Calculated properties

orthorhombic copper metagermanate, +0.5% biaxial strain in the (001) plane | PBEsol+SOC (remark: not the ground state) | net moment: 0.20 μB per atom
Cd₃HgMn₂Te₆ in P3m1 | HSE06 hybrid DFT (remark: not the ground state) | net moment: 0.83 μB per atom
OsHBr₆ in C2/m, at 8 GPa | DFT-LDA | net moment: 0.00 μB per atom
CrC in Fm-3m, -0.8% biaxial strain in the (110) plane | optB88-vdW | net moment: 0.68 μB per atom
Gd₂Ni₂Si₅Ge in Amm2 | GGA-PBEsol | net moment: 1.38 μB per atom
Ir₂AsPO₈ in Imm2 | rMS-RPBEl | net moment: 0.02 μB per atom
HfVS₂Te₂ in P-3m1 | rVV10 | net moment: 0.22 μB per atom
Fr₂MnI₂Cl₄ in I4/mmm | optB88-vdW+U | net moment: 0.34 μB per atom
YVOSe₂ in C2/m, at 2.5 GPa | GGA-PBEsol | net moment: 0.40 μB per atom
Cu₂Si₂S₃O₃ in Pmm2 | HSE06+D3(BJ) | net moment: 0.20 μB per atom
hexagonal InFeO₃ in P6₃/mmc, at 9 GPa | HSE06 hybrid DFT (remark: not the ground state) | net moment: 1.00 μB per atom
LaFeF6 in Fm-3m, +0.8% biaxial strain in the (110) plane | CAM-B3LYP | net moment: 0.62 μB per atom
TiCo2Ga in Fm-3m | WC | net moment: 0.24 μB per atom [expt.: saturation moment per atom = 0.1875 μB]
Fe₂Pd₃Zn in P4/mmm | r²SCAN+rVV10 | net moment: 1.18 μB per atom
CsNaMoCl₆ in P312, -2.4% biaxial strain in the (0001) plane | TASK | net moment: 0.22 μB per atom
Mn3WV8 in P-4m2 | SCAN (remark: doubtful) | net moment: 0.39 μB per atom
L12 PtNi3 in Pm-3m, +0.5% biaxial strain in the (001) plane | r2SCAN meta-GGA | net moment: 0.72 μB per atom [expt.: unstrained PtNi3 (Cu3Au type (L1_2), ordered, Pm-3m): saturation moment per atom = 0.38 μB (annealed, ordered; extrapolated to 0 K)]
TiMn₂Ga in Fm-3m, +2.4% biaxial strain in the (001) plane | DFT-LDA | net moment: 0.72 μB per atom
NiMnCr₄Se₈ in F-43m | r2SCAN meta-GGA (remark: doubtful) | net moment: 1.07 μB per atom
vanadium(IV) oxide(R) | GAM | net moment: 0.33 μB per atom
CeZn2GaAl in Imm2 | AM05 | net moment: 0.13 μB per atom
GdVO₄ (gadolinium orthovanadate) in P4/nbm | HISS | net moment: 1.17 μB per atom
Ba₂FeSbO₆ in Fm-3m | HSE06 hybrid DFT (remark: not the ground state) | net moment: 0.50 μB per atom
Co₃MgC in Pm-3m, on the lattice of Co3ZnC | LDA (VWN) | net moment: 0.17 μB per atom